First-principles data

TbScGe, (001) film, about 8 Å thick, with Y for the outermost Tb / GGA-PBEsol (remark: doubtful) / density of states within about 0.2 eV of the Fermi energy: 1.546 states/eV per atom
tistarite (Ti2O3), Ge_Ti defect, 1 in 16 / r²SCAN / density of states within about 0.4 eV of the Fermi energy: 0.439 states/eV per atom
InAl2AsSb2 (No. 44) / HISS (remark: doubtful) / effective mass of electrons: 0.10 mₑ
RhPtCu4 (P4/mmm), (101) surface, 10.5 Å film / PET-OMat-S (machine-learned potential) / surface energy σ: 1.75 J/m2
K2MnH6 (No. 225), Bi_Mn defect, 1 in 4 / HSE / calculated maximum gap around the Fermi energy: 1.452 eV / calculated electronic gap between occupied and empty levels: 0.554 eV / maximum site-projected spin moment: 2.671 μ_B
Fe6PtNi5 (No. 65), neutral V_Fe defect (next to 4 Fe, 6 Ni and 2 Pt), 36-atom cell / r2SCAN+rVV10 / density of states within about 0.4 eV of the Fermi energy: 0.628 states/eV per atom / spin polarization near EF: -55.49 % / total spin moment ms of the cell: 61.13 μ_B / maximum site-projected spin moment: 3.144 μ_B
Sn2HfF8, sheet / HISS / calculated maximum gap around the Fermi energy: 6.317 eV / calculated electronic gap between occupied and empty levels: 6.317 eV
Sn5C3Ge2 (No. 156), neutral V_Sn defect (site 5 of 5), 30-atom cell, from the pure elements / r²SCAN / energy of formation: -0.10 eV
RbBeCl3 (Cmc21), neutral F interstitial, 30-atom cell / r²SCAN / total spin moment ms of the cell: 1 μ_B / maximum site-projected spin moment: 0.405 μ_B
InGaB2N4 (I-42m), neutral Ga-on-In antisite, 72-atom cell / HSE / average outward breathing displacement of the defect's nearest neighbours: -0.134 Å / maximum host-atom displacement Δr_max: 0.134 Å
Cs2MnCl6 (No. 225), (110) slab, 14.3 Å film / HSE / electron affinity: 5.53 eV
MnFe2PdNi2 (No. 99) / vdW-DF / net magnetic moment μ: 1.78 Bohr magnetons per atom
Hf5Te6Se2 (No. 12) / GGA-PBEsol / V/N: 26.7 A^3/atom
Ti3AuAl2 (No. 123), (110) slab, 4.0 Å film / GGA-PBEsol / workfunction: 4.12 eV
ordered WSSe0.5Te0.5 (No. 156) / DFT-LDA / calculated electronic gap between occupied and empty levels: 0.082 eV
TiIr2RhAl4 (No. 166), (11-20) slab, 6.4 Å film / GGA-PBEsol (remark: not the ground state) / workfunction: 4.60 eV
NiAuSn4 (No. 14) / GGA-PBEsol / formation energy from the elements: -0.14 eV per atom
Pb3S2I2 (No. 12), (001) slab, 16.2 Å film / HSE / surface energy σ: 0.04 J/m2
Sr2CaZn3Sn4 (No. 115), neutral Zn_Sn defect (site 2 of 3), 30-atom cell, from the pure elements / HSE (remark: doubtful: it includes the strain energy of another functional's geometry) / energy of formation: 0.30 eV
ordered Hg0.5Zn0.5Te (No. 31), (100) slab, 6.6 Å film / r2SCAN+rVV10 / electron affinity: 3.80 eV
Ca3Ir4Ge4 (I-43m), neutral Ca vacancy, 33-atom cell / r²SCAN / average outward breathing displacement of the defect's nearest neighbours: -0.033 Å / maximum host-atom displacement Δr_max: 0.451 Å
CdZn2Te3 (No. 36), (100) slab, 6.6 Å film / r2SCAN+SOC (remark: doubtful: it includes the strain energy of another functional's geometry) / surface energy σ: 0.27 J/m2
TiGeO4 (No. 12), (100) slab, 14.0 Å film / r2SCAN+D3(BJ) / ionization energy: 6.44 eV
Co2AgCu (No. 160), (11-20) slab, 3.9 Å film / GGA-PBEsol / net magnetic moment μ: 0.92 Bohr magnetons per atom
SrPt2InSb (No. 11), (100) slab, 9.4 Å film / r2SCAN+SOC / calculated band gap Eg: 0.00 eV
Rb3KAg2P2 (Pm) / HSE / calculated maximum gap around the Fermi energy: 1.825 eV / calculated electronic gap between occupied and empty levels: 1.825 eV
VSn2NbS8 (No. 10), Te_S defect (site 2 of 4), 1 in 16 / r²SCAN / density of states within about 0.4 eV of the Fermi energy: 0.190 states/eV per atom / spin polarization near EF: 70.44 % / total spin moment ms of the cell: 3.973 μ_B / maximum site-projected spin moment: 1.657 μ_B
Ta2WMn (No. 123), (110) slab, 4.4 Å film / PBEsol+DMFT / calculated band gap Eg: 0.00 eV
Sc4As3Se (No. 221) / MACE-MPA-0 (machine-learned potential) / formation energy from the elements: -1.48 eV per atom
Ni2PtF8 (No. 12), (001) slab, 8.3 Å film / LDA+U (remark: not the ground state) / ionization energy: 7.67 eV
FeB-type LaSi (Pnma) / GGA-PBEsol / V/N: 24.8 A^3/atom; vs experiment: volume 25.16 Å³/atom (diffraction)
beta-W-type Nb3In, Mo_Nb defect, 1 in 24 / HSE (remark: doubtful: it includes the strain energy of another functional's geometry) / ΔE_sub: 0.07 eV